At the PBE level, Mg3Sc in Pm-3m, no. 221 shows a density of states within about 0.4 eV of the Fermi level of 0.867 states/eV per atom.
According to PET-OMAD-S (machine-learned potential), a S(11-20) slab in Pm-3m, no. 221 (t_film = 5.3 Å) has a surface energy of 0.02 J/m2.
According to PBE, the (10-10) surface of WN in P63mc (7.6 Å film) has a surface energy of 1.31 J/m2.
At the PBE level, neutral Nb_Mo in TiNb2MoN4 in P3m1, no. 156 (relative to the pure elements, supercell of 32 atoms) shows a formation energy of -1.59 eV.
At the revPBE+D3(BJ) level, the (11-20) surface of Li2Ag2Cl3Br in R3m (5.7 Å film) (remark: doubtful: it includes the strain energy of another functional's geometry) shows a surface energy of 0.68 J/m2.
At the HSE06 level, a 2D form of Ge2Sc2Se5 in P-3m1, no. 164 (2-layer stack) shows a computed smallest direct gap of 1.248 eV.
According to PBE+D3(BJ), a neutral S vacancy in HfZrSSe3 in P3m1 (under +0.75% of biaxial strain in the (0001) plane, 24-atom cell) has a mean outward shift of the defect site's first shell of neighbours of 0.081 Å and a largest shift of a host atom of 0.086 Å.
According to optB86b-vdW, 3R-MoSSe has a computed band gap of 0.67 eV. Experiment gives MoSSe (Janus 1H monolayer, P3m1) an optical gap of 1.75 eV (monolayer, 77 K, photoluminescence).